First-principles data

compound & symmetry & system & functional & remark & highest-frequency Γ mode without LO–TO splitting [1/cm] & experimental value \\
\hline
Cs$_{2}$LaBiS$_{4}$ & P2/m & - & r2SCAN & without LO-TO splitting & 256 & - \\
InCdVBr6 & P312 & on the lattice of InMnVBr6 & PBEsol & without LO-TO splitting & 247 & - \\
Pd$_{2}$CoNi & C2/m & - & PBEsol & without LO-TO splitting & 272 & - \\
Sn3Pb2Si3 & P3m1 & +1% biaxial strain in the (10-10) plane & optPBE-vdW & doubtful: the k-mesh, or the interpolation on it, may be too coarse; without LO-TO splitting & 292 & - \\
Cd$_{2}$Sc$_{2}$O$_{5}$ & R3m & - & MACE-MPA-0 (machine-learned potential) & without LO-TO splitting & 555 & - \\
SnWMoS6 & Cm & - & MACE-MPA-0+D3(BJ) (machine-learned potential) & without LO-TO splitting & 408 & - \\
BaCaNi & P21/m & +2% uniaxial strain along [100] & SevenNet-0 (machine-learned potential) & doubtful: it relaxed to a cell whose proportions differ from the given one's by over 8%; without LO-TO splitting & 176 & - \\
MgPtAs & F-43m & - & N12 & without LO-TO splitting & 256 & - \\
TiNbAlC & P-6m2 & - & PET-OMAD-S (machine-learned potential) & without LO-TO splitting & 656 & - \\
ordered Cs$_{0.5}$Rb$_{0.25}$K$_{0.25}$F & P2/m & - & PBEsol & without LO-TO splitting & 244 & - \\
GePbS4 & I-4 & - & PET-MAD-S 1.6 (machine-learned potential) & without LO-TO splitting & 384 & - \\
IrPt & Pm-3m & - & HSE12 & without LO-TO splitting & 145 & - \\
ordered Cs$_{0.5}$Li$_{0.5}$AuF$_{4}$ & Imm2 & - & PET-MAD-S 1.6 (machine-learned potential) & without LO-TO splitting & 619 & - \\
ordered AlAs$_{0.2}$Sb$_{0.8}$ & R3m & - & PET-OMAD-S (machine-learned potential) & without LO-TO splitting & 346 & - \\
Ti$_{2}$PdSi$_{2}$ & Immm & - & HSE03 & without LO-TO splitting & 504 & - \\
Ti2HgCl4 & C2/m & at 1 GPa & PET-OMAD-S+D3(BJ) (machine-learned potential) & without LO-TO splitting & 395 & - \\
ReNi$_{2}$ & Cmcm & - & r2SCAN & without LO-TO splitting & 280 & - \\
Ag$_{2}$Au & I4/mmm & - & MACE-MPA-0 (machine-learned potential) & without LO-TO splitting & 134 & - \\
Sr$_{2}$PtO$_{4}$ & Cmmm & - & SevenNet-l3i5 (machine-learned potential) & without LO-TO splitting & 462 & - \\
rhombohedral barium titanium oxide & R3m & uniaxial [11-20] strain of +1.5% & r2SCAN & without LO-TO splitting & 529 & unstrained BaTiO3 (R3m): highest zone-centre phonon = 522 cm⁻¹ (single crystal, Raman scattering) \\
Sr$_{2}$OI$_{2}$ & Ibam & +2% (100) biaxial strain, out-of-plane dimension fixed & PBEsol & without LO-TO splitting & 433 & - \\
RbAgGaF$_{6}$ & C2 & - & r2SCAN & without LO-TO splitting & 541 & - \\
gallium monosulfide (GaS) & Pnnm & uniaxial [100] strain of +2% & PBEsol & without LO-TO splitting & 389 & unstrained GaS (β, P63/mmc): highest zone-centre phonon = 360.7 cm⁻¹ (293 K, A1g, Raman-active modes, Raman scattering) \\
trimagnesium dinitride (Mg$_{3}$N$_{2}$) & R-3c & - & r2SCAN & without LO-TO splitting & 572 & - \\